Task: estimate the PBEsol result for 2H-cuprous chromite.
Answer: largest atomic spin magnetic moment 2.817 Bohr magnetons, magnetocrystalline anisotropy energy E_MCA (positive favors an easy axis) 0.008 meV atom⁻¹, magnetocrystalline anisotropy constant K (K > 0 for an easy axis) 0.124 MJ/m³ and orbital moment m_orb of the most strongly magnetic element -0.030 Bohr magnetons
When CuCrO2 (R-3m) is measured, the ordered moment is 2.8 μB (for Cr, give or take 0.2, the largest moment of an elliptical helix, at 5 K, by neutron diffraction, on a single crystal).

Q: What does PBEsol give for PuSb (plutonium monoantimonide) (#225) (+2.25% equibiaxial strain in (001))?
A: The net magnetic moment μ is 2.51 μB per atom.
Experiment gives unstrained PuSb (Fm-3m) a net moment of 0.335 μB/atom (by magnetisation measurements).

Q: What does optB86b-vdW+U give for chalcopyrite copper aluminum diselenide ((100) plane strained biaxially by +3%, remaining dimensions unchanged)?
A: The CBM effective mass is 0.13 mₑ.

Task: estimate the r2SCAN result for D019 WCo3 (P63/mmc) (+1.6% biaxial strain in the (10-10) plane, other dimensions held) (remark: doubtful).
Answer: elastic strain energy 10.32 meV atom⁻¹ and average in-plane stress (σ_xx + σ_yy)/2 (tensile > 0) 9.315 GPa

Task: estimate the PBEsol result for MnB4 (manganese tetraboride) (#71) ((100) plane strained biaxially by +2.4%, remaining dimensions unchanged).
Answer: electronic density of states near the Fermi level (within about 0.2 eV) 0.167 states/eV per atom, spin polarisation near the Fermi level -7.51 %, largest atomic spin magnetic moment 0.544 Bohr magnetons, elastic strain energy 20.34 meV atom⁻¹ and average in-plane stress (σ_xx + σ_yy)/2 (tensile > 0) 17.97 GPa

Q: What does HISS give for LaYAsSb (#160)?
A: The electronic density of states near the Fermi level (within about 0.2 eV) is 0.061 states/eV per atom.

Task: estimate the PET-OMat-S (machine-learned potential) result for Zr4NiIrGe2Si2 (#8).
Answer: K_0 151 GPa

Task: estimate the rev-vdW-DF2 result for Tl2O (thallium(I) oxide) (#166) (+1.5% uniaxial strain parallel to [11-20]) (remark: doubtful).
Answer: CBM effective mass 0.16 mₑ

Task: estimate the PET-OMat-S (machine-learned potential) result for PdCo2PtIn2 (#156).
Answer: mean atomic volume 15.7 Å^3/atom

Task: estimate the PBEsol0 result for Ta2MoO8 (#35).
Answer: calculated bandgap energy 3.16 eV

Task: estimate the PBEsol result for Mg2Sc2MnS6 (#12) (remark: doubtful: the gap is so narrow that the bands may be inverted).
Answer: directionally averaged hole effective mass (harmonic mean) 1.387 mₑ

Task: estimate the SevenNet-0+D3(BJ) (machine-learned potential) result for Cs2La2TeSe3 (#156) (+1% equibiaxial strain in (11-20)).
Answer: mean atomic volume 37.4 Å^3/atom

Task: estimate the PBEsol result for Ag3Ba2SrAsSb2 (#38).
Answer: calculated bandgap energy 0.00 eV

Task: estimate the optB88-vdW result for Sn2SiPTe2 (P-4m2).
Answer: mean atomic volume 27.2 Å^3/atom

Q: What does SG4 give for MgHfBi (P4/nmm)?
A: The C33 is 140.2 GPa, the C44 is 21.67 GPa, the Poisson's ratio (Voigt–Reuss–Hill average) is 0.292, the longitudinal acoustic velocity (polycrystalline average) is 3.451 km/s, the transverse acoustic velocity v_T in polycrystalline form is 1.871 km/s and the elastic Debye temperature θ_D is 217.4 K.

Q: What does PBEsol+U give for Cs3YF6 (Fm-3m) (remark: doubtful)?
A: The directionally averaged hole effective mass (harmonic mean) is 1.315 mₑ.

Q: What does TASK give for Ba2SbGeAs (#11) (with the lattice vectors of Ba2SbSnAs)?
A: The calculated minimum vertical band gap is 0.630 eV.

Task: estimate the PET-OMat-S (machine-learned potential) result for Ge2Si2C (Imm2).
Answer: formation energy per atom 0.37 eV atom⁻¹

Q: What does HSE06 give for Co4AsP3O4 (Cm)?
A: The calculated minimum vertical band gap is 2.224 eV.

Task: estimate the HSE06 result for Sr2Nb2O7 (Cmc21) (-1.6% uniaxial strain along [001]).
Answer: calculated bandgap energy 4.09 eV
When unstrained Sr2Nb2O7 (layered perovskite, Cmc21) is measured, the band gap is 3.9 eV.

Task: estimate the PET-OMat-S+D3(BJ) (machine-learned potential) result for CO2 (carbon dioxide) (#167) (at 1 gigapascals).
Answer: mean atomic volume 13.8 Å^3/atom
In experiments on CO2 (Pa-3) at ambient pressure, the volume is 14.82 Å³/atom (150 K, diffraction).

Q: What does r2SCAN give for KAg2PCl6 (R3) (remark: doubtful: it relaxed to a cell whose proportions differ from the given one's by over 8%)?
A: The formation energy per atom is -0.92 eV atom⁻¹.

Q: What does r2SCAN give for Pb2B2SiO7 (#113) (with the lattice vectors of Ca2B2SiO7)?
A: The CBM effective mass is 0.36 mₑ.

Q: What does MACE-MPA-0 (machine-learned potential) give for Ir8FeCo (#65)?
A: The G_Hill is 191.2 GPa, the polycrystalline Young's modulus (Hill) is 482.3 GPa, the Poisson's ratio (Voigt–Reuss–Hill average) is 0.261, the longitudinal acoustic velocity (polycrystalline average) is 5.480 km/s, the transverse acoustic velocity v_T in polycrystalline form is 3.117 km/s and the elastic Debye temperature θ_D is 428.6 K.

Task: estimate the optB88-vdW result for LiVOsSn (#216) (with the lattice vectors of LiNbOsSn).
Answer: K_0 114 GPa

Task: estimate the r2SCAN result for Sc3Ni4Zn2 (#12).
Answer: formation energy per atom -0.41 eV atom⁻¹

Q: What does TASK give for C4H8N10O8 (#2) (remark: doubtful)?
A: The directionally averaged hole effective mass (harmonic mean) is 7.597 mₑ.

Q: What does PET-MAD-S 1.6 (machine-learned potential) give for AgSbTe2 (silver antimony telluride) (#65) (with the lattice vectors of AuSbTe2)?
A: The G_Hill is 25.91 GPa, the polycrystalline Young's modulus (Hill) is 67.83 GPa, the Poisson's ratio (Voigt–Reuss–Hill average) is 0.309, the longitudinal acoustic velocity (polycrystalline average) is 3.552 km/s, the transverse acoustic velocity v_T in polycrystalline form is 1.869 km/s and the elastic Debye temperature θ_D is 207.1 K.
In the lab, unstrained AgSbTe2 (alloy, Fm-3m) shows a longitudinal speed of sound of 2.758 km/s (97% dense, ultrasonic pulse-echo) and a transverse speed of sound of 1.629 km/s (97% dense, ultrasonic pulse-echo).

Q: What does MACE-MPA-0+D3(BJ) (machine-learned potential) give for ScTa3O9 (Pnma)?
A: The frequency of the lowest Γ-point optical mode (negative values denote imaginary frequencies) is 13.73 cm⁻¹.

Task: estimate the PBEsol result for CoRu7 (#225).
Answer: mean atomic volume 13.0 Å^3/atom

Q: What does HSE06+D3(BJ) give for C12H16CdN2S8 (C2/m) (remark: doubtful: it includes the strain energy of another functional's geometry)?
A: The formation energy per atom is -0.03 eV atom⁻¹.

Q: What does r2SCAN+rVV10 give for WF4 (tungsten tetrafluoride) (#139)?
A: The electronic density of states near the Fermi level (within about 0.2 eV) is 0.875 states/eV per atom, the G_Hill is 42.51 GPa, the polycrystalline Young's modulus (Hill) is 103.9 GPa, the C11 is 343.8 GPa, the C12 is -6.20 GPa and the C13 is -0.87 GPa.